Ru$_{50}$Re$_9$Ca (Pm) was studied in r2SCAN meta-GGA, where its bulk modulus K equals 329 GPa.
Within r²SCAN+rVV10, Ir$_3$Ru$_2$Sb$_5$Te$_5$ (Pc) is found to have a calculated minimum direct band gap of 0.71 eV.
Within r²SCAN+U, Fe$_2$Ba$_2$GeO$_7$ (P2$_1$2$_1$2$_1$) is found to have a minimum swap energy ΔE$_{swap}$ over pairs of unlike atoms of 0.06 eV.
Within r2SCAN meta-GGA, ZnAlCrS4 (P4122) is found to have an E$_f$ of -1.1 eV per atom.
Within RPBE, a (211)-oriented surface of tetragonal spinel Cr$_2$FeO$_4$ is found to have a ΔE$_{ads}$(CO) at the RPBE level of -1.37 eV.
Within r²SCAN+rVV10, AuCs (Fm$\bar{3}$m) is found to have a mass density of 6.02 g/cc, an energy relative to the most stable decomposition products of 99 meV per atom and a cohesive energy (E$_{coh}$) of 2.50 eV per atom. When AuCs (CsCl type, Pm-3m) is measured, the density is 7.065 g/cm³.
Within r2SCAN meta-GGA, Nb$_3$Sb$_2$ (I4/mmm) is found to have a G of 45 GPa and a Young's modulus E of 110 GPa.
Within DFT (PBEsol), Y$_2$O$_3$ (R$\bar{3}$c) is found to have a V/N of 14 A^3/atom. Experimentally, Y2O3 (Ia-3) has a volume of 14.90 Å³/atom (295 K, diffraction).
MnCs$_2$Se$_2$ (Ibam) was studied in HSE06 hybrid DFT, where its calculated bandgap equals 3.2 eV.
Within a learned potential (on structures that it relaxed and DFT didn't), TiIn$_2$O$_5$ (Pnma) (ion: O, by: vacancy, directions: 1) is found to have a diffusion barrier of oxygen vacancies along the easiest route, computed with a machine-learning force field (MLFF) of 0.81 eV.
CaSrBN$_2$H (Pnma) was studied in an estimate of Ce³⁺'s light (PBEsol ΔSCF and a learned potential's force constants), where its estimated Stokes shift of the Ce³⁺ emission equals 0.42 eV and its estimated PL linewidth of each Ce(III) doublet component at room temperature equals 291 meV.
Within HSE06+D3, Al$_3$CsSb$_2$Te$_2$ (I$\bar{4}$m2) is found to have a net magnetic moment μ of 0.0 μ_B/atom.